DFT results

compound & symmetry & system & functional & remark & result & experiment \\
\hline
Ru₂NbAl & P4/mmm & - & r2SCAN meta-GGA & - & in-plane ρλ product 16.66 10⁻¹⁶ Ω m²; ρλ along the c-axis 36.55 10⁻¹⁶ Ω m² & - \\
2H-stannic sulfide & - & +1% (0001) biaxial strain & optB86b-vdW & - & harmonic average of the effective mass of holes over crystal directions 0.573 m_0; strain-induced change in total energy 1.896 meV per atom; mean in-plane stress (negative in compression) 1.368 GPa & - \\
ScCuS2 & P3m1 & +1.6% uniaxial strain along [0001] & PET-OMat-S+D3(BJ) (machine-learned potential) & - & mean atomic volume 17.7 Å³/atom & unstrained ScCuS2 (P3m1): volume 18.40 Å³/atom (diffraction) \\
Ru2P & Fm-3m & - & DFT (PBE) & - & E_form -0.31 eV/atom & - \\
Cu2O & Pn-3m & -1% biaxial strain in the (001) plane & LDA (VWN) & - & computed band gap 0.57 eV & unstrained Cu2O (cuprite, Pn-3m): band gap 2.1 eV \\
AlBaGeH & P3m1 & +2% (0001) biaxial strain & HSE06@PBE & - & computed lowest direct band-gap energy E_dir 1.530 eV & - \\
alpha-caesium chloride & - & at p = 1.5 GPa & PET-OMAD-S (machine-learned potential) & - & compression modulus 26 GPa & CsCl (cubic, Pm-3m) at ambient pressure: bulk modulus 18 GPa (polycrystal, 293 K) \\
ordered Mg₀.₅Zn₀.₅Se & P3m1 & -1% (0001) biaxial strain & DFT (PBEsol) & without LO-TO splitting & ω_max(Γ) 295 cm⁻¹ & - \\
AlBAs₂ & R3m & at p = 20 GPa & DFT (PBEsol) & - & softest optical mode frequency at q = 0 (negative if unstable) 44.75 cm⁻¹ & - \\
Cr3Si-type Ta₃Si & - & - & SCAN & - & computed band gap 0.00 eV & band gap 0 eV (A15, a metal, no gap) \\
AlSrSiH & P3m1 & - & DFT (PBEsol) & - & unit-cell edge length a 4.210 Å; c 4.799 Å; ρ_calc 3.239 g/cm³; mean NN distance 2.116 Å & a = 4.214, c = 4.952 Å (powder) \\
CaF2 & Fm-3m & -2% biaxial strain in the (001) plane & r²SCAN+rVV10 & - & harmonic average of the effective mass of holes over crystal directions 1.875 m_0 & - \\